Computed values

According to r2SCAN meta-GGA, TlReO4 (space group P4/nbm) has a net moment of 0.00 μB per atom.
According to HSE06 hybrid DFT, Ag3AsI6 (space group R3, No. 146) has a theoretical least direct gap of 2.31 eV.
At the r²SCAN+rVV10 level, Th2AsTeCl3 (space group Cmcm, No. 63) shows a volume of 25.7 Å³ per atom.
At the the Hubbard-I limit (on PBEsol, with multiplets scaled to measurement) level, LiSmSn2 (space group Cmcm) shows a height of the empty 4f level above the Fermi level of 0.49 eV and a valence of the lanthanide in the Hubbard-I limit of 3.